Computed values

RbNbSBr4 in C2 / r2SCAN / calculated band gap: 2.02 eV
ordered K0.5Na0.5Cl in R-3m / HSE06 / calculated band gap: 6.44 eV
CuNi7S16 in P-1 / HSEsol / calculated band gap: 0.53 eV
ordered CuIn0.5Al0.5Te2 in I-4 / DD-r²SCANH with spin-orbit coupling / calculated band gap: 1.55 eV
Sr2CoSi2O7 in P-421m / HSE06 / calculated band gap: 4.46 eV
Mg2ZnAs2 in Ibca / HSE06 / calculated band gap: 1.70 eV
La2CoO4 in P42/ncm / HSE06 / calculated band gap: 2.92 eV
Fe2TeO6 in P42/mnm / r²SCANh / calculated band gap: 2.83 eV
PbSnTe2 in R-3m, start: r²SCAN / GW (G0W0@r²SCAN) / calculated band gap: 0.69 eV
Ag16PtIn15Te24Se8 in P1 / r²SCAN+rVV10 / calculated band gap: 0.11 eV
Ba2OSe in P4/nmm / HSE06 / calculated band gap: 3.03 eV
orthorhombic gallium ferrite / r²SCAN+U / calculated band gap: 2.61 eV; vs experiment: band gap 2.7 eV (approximate value, photocatalyst sample)
Be15AlSi16As32 in I-4 / r2SCAN / calculated band gap: 0.00 eV
PbFCl-type praseodymium oxychloride / HSE06 (remark: 4f levels left out) / calculated band gap: 5.92 eV
SrCrTeO6 in P312 / HSE06 / calculated band gap: 2.92 eV
MgGa2SiN4 in I-42m / an optimally tuned hybrid with spin-orbit coupling / calculated band gap: 4.76 eV
LaCO in C2/m / HSE06 / calculated band gap: 4.34 eV
NiRh18Zn10B8 in P4/mbm / r2SCAN / calculated band gap: 0.00 eV
CeRh2As2 in P4/nmm / r2SCAN / calculated band gap: 0.00 eV; vs experiment: band gap 0 eV (tetragonal CaBe2Ge2-type, metallic, no gap)
Li5ScO4 in Pbca / HSE06 / calculated band gap: 6.26 eV
In4Sb2Se9 in P21/m / DD-RSH-CAM with spin-orbit coupling / calculated band gap: 1.71 eV
BaAs2S4 in Cc / HSEsol / calculated band gap: 2.77 eV
Bi7Cd16GaSb8O48 in R3 / r²SCANh / calculated band gap: 3.06 eV
Y2Si3 in P-1 / PBEsol / calculated band gap: 0.00 eV
CuInTeS in I212121 / r²SCAN+rVV10 / calculated band gap: 0.21 eV
ordered HgTe0.5Se0.25S0.25 in I-42m / HSE06 / calculated band gap: 0.00 eV
Ba7MgAs16S32 in P1 / DD-RSH-CAM with r²SCAN's spin-orbit coupling / calculated band gap: 2.86 eV
Al4SiC4 in P63mc / DD-RSH-CAM / calculated band gap: 2.10 eV; vs experiment: band gap 2.4 eV (hexagonal, single crystal, UV-Vis-NIR transmittance)
UCo5 in R-3m / r2SCAN / calculated band gap: 0.00 eV
K2GeSe3 in P-1 / HSE06 / calculated band gap: 2.70 eV
MgZnSnO4 in P4322 / HSE06 / calculated band gap: 4.00 eV
In2GeSe in I-42d / G0W0 with spin-orbit coupling / calculated band gap: 0.24 eV